First-principles data

GGA-PBE run on ZrWSi (space group P4/nmm) finished: ΔEf = -0.56 eV per atom
r²SCAN run on Eu2AlH6Cl (space group P-3m1) finished: ΔEf = -0.70 eV per atom
GGA-PBE run on potassium neodymium telluride (KNdTe2) (space group R-3m) finished: ΔEf = -1.42 eV per atom
GGA-PBE run on intermetallic CrPt4CuZn4 (space group P4mm) finished: ΔEf = -0.40 eV per atom
HSE run on rubidium sodium scandium fluoride (Rb2NaScF6) (space group Fm-3m) finished: ΔEf = -3.46 eV per atom
HSE run on mercury beryllium telluride (Hg3BeTe4) (space group P-43m) finished: ΔEf = -0.30 eV per atom
r2SCAN+U+rVV10 run on beta-Mn2V2O7 (space group C2/m) finished: ΔEf = -2.31 eV per atom
r2SCANh run on Li3Zn2SbO6 (space group C2/m) finished: ΔEf = -1.89 eV per atom
HSE06+D3 run on lithium yttrium iodide (Li3YI6) (space group C2/m) finished: ΔEf = -1.47 eV per atom
r2SCAN+rVV10 run on LiNbO3-type LiOsO3 finished: ΔEf = -1.55 eV per atom
r2SCAN+rVV10 run on cesium tin chloride (Cs7Sn2Cl11) (space group Pmm2) finished: ΔEf = -1.99 eV per atom
r²SCAN run on lead fluoride (PbF4) (space group I-42m) finished: ΔEf = -1.99 eV per atom [lab value: PbF4 (I4/mmm): formation enthalpy = -930 kJ/mol (298 K)]
GGA-PBE run on rhodium arsenide (RhAs2) (space group P21/c) finished: ΔEf = -0.50 eV per atom
r²SCAN run on Ni6CoO8 (space group Immm) finished: ΔEf = -1.15 eV per atom
r2SCAN+U run on LiCoAsO4 (space group C2) finished: ΔEf = -1.69 eV per atom
r²SCAN run on ruthenium iridium oxide (RuIrO4) (space group I41md) finished: ΔEf = -1.08 eV per atom
r²SCAN run on CaCoN (space group P21/c) finished: ΔEf = -0.39 eV per atom
r²SCAN run on potassium palladium hydride (KPd2H2) (space group C2/m) finished: ΔEf = -0.16 eV per atom
r²SCAN run on barium calcium bismuth oxide (Ba2Ca3Bi3O12) (space group P-62m) finished: ΔEf = -2.15 eV per atom
GGA-PBE run on sodium zinc arsenide (NaZnAs) (space group P4/nmm) finished: ΔEf = -0.42 eV per atom
r2SCAN+rVV10 run on CdSi4P4Cl2 (space group P63mc) finished: ΔEf = -0.49 eV per atom
r²SCAN run on lithium mercury nickel oxide (Li4HgNiO4) (space group R-3m) finished: ΔEf = -1.48 eV per atom
r²SCAN run on Sr2CaSnS4 (space group Pmn21) finished: ΔEf = -1.94 eV per atom
r²SCAN run on scacchite (MnCl2) (space group R-3m) finished: ΔEf = -1.62 eV per atom [lab value: formation enthalpy = -1.663 eV/atom (298 K, quoted from the National Bureau of Standards tables)]